Simulation summary

- BaMnRhP2 (space group I-4m2): MACE-MPA-0 (machine-learned potential) average volume per atom 19.9 Å^3/atom
- Al4SiC4 (space group P63mc), +0.75% uniaxial strain along [11-20]: PET-OMat-S (machine-learned potential) average volume per atom 11.4 Å^3/atom; vs measured: unstrained Al4SiC4 (P63mc): volume = 11.20 Å³/atom (298 K, diffraction)
- WPt4 (space group I4/m): DFT-r2SCAN average volume per atom 15.2 Å^3/atom
- FrRbAg2Te2 (space group P-3m1): DFT-r2SCAN average volume per atom 36.8 Å^3/atom
- KTaF6 (space group Fm-3m): DFT (LDA) average volume per atom 21.5 Å^3/atom
- Ge9Si (space group I-4): DFT-r2SCAN average volume per atom 22.5 Å^3/atom
- SrNiAuGa (space group R3m): MACE-MPA-0 (machine-learned potential) average volume per atom 22.4 Å^3/atom
- CaInGe (space group C2/m): SevenNet-0 (machine-learned potential) average volume per atom 25.2 Å^3/atom
- ScAs3Te6 (space group R3m): HSE06+D3(BJ) average volume per atom 26.3 Å^3/atom
- Ta4Mo (space group P-1): DFT-PBEsol average volume per atom 17.2 Å^3/atom
- Zr2MoPt (space group Fm-3m): DFT-PBEsol average volume per atom 17.8 Å^3/atom
- antifluorite Na2Se: PET-OMAD-S (machine-learned potential) average volume per atom 26.0 Å^3/atom; vs measured: volume = 26.31 Å³/atom (diffraction)
- Ti2ZnNi3Al2 (space group P-4m2): r²SCAN+rVV10 average volume per atom 12.9 Å^3/atom
- PdGe (space group P213): DFT (LDA) average volume per atom 15.1 Å^3/atom; vs measured: PdGe (Pnma): volume = 15.75 Å³/atom (diffraction)
- YTaAl (space group P4/nmm): DFT-PBEsol average volume per atom 21.9 Å^3/atom
- HfRuRhGa (space group F-43m), +1.5% biaxial strain in the (001) plane: DFT-r2SCAN average volume per atom 15.4 Å^3/atom
- AlIn3Se4 (space group Pm-3m): DFT-HSE06 average volume per atom 23.9 Å^3/atom
- Ca2Mg2AsS2Cl (space group Imm2): DFT-r2SCAN average volume per atom 21.8 Å^3/atom
- NiCuGe (space group Amm2): DFT-PBEsol average volume per atom 13.8 Å^3/atom
- Ba2AsCl (space group P4/mmm): MS0 average volume per atom 36.2 Å^3/atom
- Sc2TiZn (space group P4/mmm): DFT-PBEsol average volume per atom 18.9 Å^3/atom
- Ca3Sn2PbS6 (space group C2/m): DFT-r2SCAN average volume per atom 24.3 Å^3/atom
- Zr2Ta3Ir (space group R-3m): MS-PBEl average volume per atom 19.1 Å^3/atom
- K2Al2Po3Te (space group Fmm2): r²SCAN+SOC average volume per atom 34.9 Å^3/atom
- Ag2In4Ni2Bi3Sb (space group C2): r²SCAN+rVV10 average volume per atom 22.0 Å^3/atom
- MgCd2Hg2Se5 (space group I-4m2), -2.4% uniaxial strain along [110]: vdW-DF average volume per atom 31.6 Å^3/atom
- L12 ZrRh3, +3.6% biaxial strain in the (111) plane: HSE03 average volume per atom 15.8 Å^3/atom; vs measured: unstrained ZrRh3 (Pm-3m): volume = 15.14 Å³/atom (diffraction)
- GaAl3As3Sb (space group Cm): WC average volume per atom 24.8 Å^3/atom
- Si3C (space group P-4m2): vdW-DF3-opt2 average volume per atom 14.8 Å^3/atom
- ZnV4GaC2 (space group P-6m2): DFT-PBEsol average volume per atom 11.6 Å^3/atom
- VNIF3 (space group P-1): r²SCAN+D3(BJ) average volume per atom 18.8 Å^3/atom
- KLaTl2I6 (space group R3): SevenNet-0 (machine-learned potential) average volume per atom 50.9 Å^3/atom